First-principles data

BiGaO2S (space group P4mm) by SevenNet-l3i5 (machine-learned potential) → isotropic shear modulus μ (Hill approximation) 35.81 GPa, E_VRH 94.27 GPa, elastic modulus C11 143.7 GPa, elastic modulus C12 98.59 GPa, elastic modulus C13 46.94 GPa, elastic modulus C33 118.1 GPa
Mg2PbSiAs4 (space group I-4) by DFT-HSE06 → calculated direct gap E_g,dir 1.300 eV, m_h* (harmonic average over directions) 0.226 mₑ, isotropic shear modulus μ (Hill approximation) 26.32 GPa, E_VRH 68.18 GPa, elastic modulus C11 81.49 GPa, elastic modulus C12 42.16 GPa
AgCu2Br4 (space group I-4) by DFT-HSE06 → V/N 28.0 Å³ per atom
Ag3AuTeSe (space group R3), +1.6% biaxial strain in the (0001) plane, other dimensions held by revTPSS → strain energy 3.625 meV/atom, avg. in-plane stress (+ = tension) 1.571 GPa
Na4CuI5 (space group Immm) by evGW0@r2SCAN → calculated direct gap E_g,dir 3.556 eV
NaInSnO4 (space group I-4) by SevenNet-l3i5+D3(BJ) (machine-learned potential) (remark: without LO-TO splitting) → highest Γ-point phonon frequency 694 cm^-1
Nb2Mn3Ge (space group R-3m) by DFT-HSE06 (remark: doubtful; without LO-TO splitting) → highest Γ-point phonon frequency 384 cm^-1
TiAl3 (space group P63/mmc) by PET-OMAD-S (machine-learned potential) → elastic-constant Debye temperature T_D 560.7 K [expt.: TiAl3 (I4/mmm): Debye temperature = 681 K (single crystal, 295 K, from elastic constants, ultrasonic velocities)]